First-principles data

When Na$_2$AgAuSe$_2$ [No. 187] is calculated with PET-OMat-S (machine-learned potential), the lowest optical phonon at the zone centre (negative if imaginary) is 17.98 cm⁻¹. When LaLu3Co4Si4 [I4mm] is calculated with GGA-PBEsol, the energy of formation is -0.76 eV/atom. When rhombohedral LaAlO$_3$ [No. 167] (+0.75% [1$\bar{1}$00]/[11$\bar{2}$0] shear strain) is calculated with GW (G₀W₀@HSE06) (remark: doubtful: the cell may not be fully relaxed), the calculated band gap is 5.53 eV. Experiment gives unstrained LaAlO3 (R-3c) a band gap of 5.6 eV (single crystal, optical measurement). When TaCr$_2$ [No. 227] is calculated with optB88-vdW, the lowest optical phonon at the zone centre (negative if imaginary) is 146.8 cm⁻¹. When KMgN$_3$O$_6$ [No. 146] is calculated with HSE, the calculated band gap is 4.59 eV. When Sb$_2$Se$_2$Te [No. 160] is calculated with r²SCAN+D3(BJ), the lattice constant a is 4.113 Å, the lattice constant c is 29.53 Å, the density is 6.092 g/cm³, the mean distance to the nearest neighbour is 2.903 Å, the shortest distance from Se to its first shell of neighbours is 2.811 Å and the longest distance from Se to its first shell of neighbours is 3.014 Å. Experiment gives it a = 4.112, c = 29.495 Å (diffraction). When Cr$_6$AlSi [No. 123] is calculated with r²SCAN+rVV10 (remark: doubtful), the net moment is 0.62 μB/atom. We ran SCAN on Ni$_3$C [No. 167] (remark: doubtful: it includes the strain energy of another functional's geometry) and found that its energy of formation is 0.08 eV/atom. As measured, Ni3C (hexagonal, R-3c) has a formation enthalpy of 36 kJ/mol (298 K). We ran HSE on MgBi2O6 [C2/m] and found that its energy of formation is -1.01 eV/atom. When TaOsRh$_2$ [No. 123] is calculated with MACE-MPA-0 (machine-learned potential), the elastic constant C44 is 197.2 GPa, the Poisson's ratio (Hill average) is 0.274, the longitudinal speed of sound in a polycrystal is 5.677 km/s, the transverse speed of sound in a polycrystal is 3.167 km/s and the elastic Debye temperature is 426.0 K. When CuLuSe$_2$ [No. 156] is calculated with HSEsol, the lowest optical phonon at the zone centre (negative if imaginary) is 44.57 cm⁻¹. We ran HSE on rock-salt TiC [No. 225] (+2% [111] uniaxial strain) and found that its calculated band gap is 0.00 eV. We ran r²SCAN on BeCu2SiS4 [I-42m] (+3% biaxial strain in the (100) plane, other dimensions held) and found that its lowest optical phonon at the zone centre (negative if imaginary) is 99.26 cm⁻¹, its mean electronic relative permittivity is 6.504 and its long-wavelength refractive index (mean over directions) is 2.550. When Ni$_6$InSb [No. 187] is calculated with LDA (VWN), the calculated band gap is 0.00 eV. We ran rVV10 on Sn2Sb2STe4 [P-3m1] (remark: doubtful: the gap is so narrow that the bands may be crossed or inverted) and found that its calculated band gap is 0.04 eV. We ran r²SCAN on coesite (SiO$_2$) [No. 15] (+1% equibiaxial strain in (010)) and found that its lattice constant a is 7.220 Å, its lattice constant b is 12.34 Å, its lattice constant c is 7.205 Å, its density is 2.859 g/cm³, its mean distance to the nearest neighbour is 1.614 Å and its shortest distance from Si to its first shell of neighbours is 1.603 Å. In the lab, SiO2 (coesite (monoclinic), C2/c) shows a = 7.136, b = 12.369, c = 7.174 Å (single crystal, single-crystal X-ray diffraction, on the paper's own axes). In the lab, unstrained SiO2 (α tridymite, C2/c) shows a density of 2270 kg/m³. We ran PET-MAD-S 1.6 (machine-learned potential) on Ag$_2$PbI$_4$ [No. 12] (remark: without LO-TO splitting) and found that its top optical phonon is 121 cm-1. When Ti$_3$Cu$_2$ [No. 139] is calculated with SevenNet-0 (machine-learned potential), the elastic constant C11 is 141.7 GPa, the elastic constant C12 is 145.8 GPa, the elastic constant C13 is 137.2 GPa, the elastic constant C33 is 202.4 GPa and the elastic constant C44 is 63.95 GPa. We ran BLYP on monoclinic Sc6IrRuPt4 [C2/m] and found that its calculated band gap is 0.00 eV. We ran HSE on MgHfPdIn [F-43m] and found that its lowest optical phonon at the zone centre (negative if imaginary) is 61.50 cm⁻¹. When Au$_2$Sn [No. 140] is calculated with SevenNet-0 (machine-learned potential), the volume is 21.9 Å³/atom. We ran optPBE-vdW on Hf$_2$TaCu [No. 123] and found that its volume is 18.9 Å³/atom. We ran PET-OMat-S (machine-learned potential) on HgIn$_4$Sb$_4$S [No. 160] (remark: without LO-TO splitting) and found that its top optical phonon is 275 cm-1. We ran DSH on FrAu2CuSe2 [C2/m] (-2% uniaxial strain along [010]) and found that its calculated band gap is 3.03 eV.